{"formula": "LaRhSi3", "sg": "I4mm", "xc": "PW91", "density of states within about 0.2 eV of the Fermi energy [states/eV per atom]": 0.363}
{"formula": "tetragonal ZnMg₃O₄", "sg": "P4/mmm, No. 123", "xc": "PBEsol", "lowest ω_opt(Γ) (< 0 if imaginary) [1/cm]": 146.2, "average electronic part of the relative permittivity": 3.662, "static refractive index n(0) averaged over directions": 1.914, "optical anisotropy Δn (n_e − n_o)": -0.026}
{"formula": "rhombohedral Ti₂NO", "sg": "R-3m, No. 166", "xc": "r2SCAN", "theoretical energy band gap [eV]": 0.00}
{"formula": "Hf5NbC3N3", "sg": "P3m1", "case": "on the lattice of Ti5NbC3N3", "xc": "r2SCAN", "density of states within about 0.4 eV of the Fermi energy [states/eV per atom]": 0.206}
{"formula": "trigonal AlBAs₂", "sg": "P3m1, No. 156", "xc": "HSE06", "theoretical energy band gap [eV]": 1.02}
{"formula": "monoclinic WTiGe₂Si₂", "sg": "C2, No. 5", "xc": "RPBE", "remark": "doubtful: it includes the strain energy of another functional's geometry", "formation energy per atom [eV atom⁻¹]": -0.20}
{"formula": "orthorhombic NiPtV", "sg": "Imm2, No. 44", "case": "-2% [100] uniaxial strain", "xc": "SCAN", "density of states within about 0.2 eV of the Fermi energy [states/eV per atom]": 0.687, "Fermi-surface average of v_F [10⁵ m/s]": 4.150}
{"formula": "Ga2Al2P3Sb", "sg": "Pm", "xc": "rSCAN", "hole effective mass m_h* harmonically averaged over directions [m0]": 0.311}
{"formula": "4H-Ge", "sg": "P63/mmc", "case": "+3.38% shear strain between [1-100] and [0001]", "measured": "unstrained Ge (diamond type, Fd-3m): highest zone-centre phonon = 301 cm⁻¹ (Raman scattering)", "xc": "GFN1-xTB (tight binding)", "remark": "without LO-TO splitting", "highest-frequency Γ mode without LO–TO splitting [1/cm]": 231}
{"formula": "orthorhombic NbTaO₅", "sg": "Pmc2₁, No. 26", "case": "(001) plane strained biaxially by -1.5%", "xc": "PBE", "effective mass of electrons [m0]": 0.75}
{"formula": "C14 Fe₂Ti", "measured": "volume = 12.89 Å³/atom (diffraction)", "xc": "EAM (force field)", "V/N [Å3/atom]": 13.3}
{"formula": "monoclinic Ti₃NbO₈", "sg": "C2/m, No. 12", "case": "+1.2% [100] uniaxial strain", "xc": "PBE", "largest local spin magnetic moment μ_spin [μ_B]": 0.090, "total energy per atom referenced to zero strain [meV atom⁻¹]": 0.662, "σ_uniaxial (tensile > 0) [GPa]": 1.673}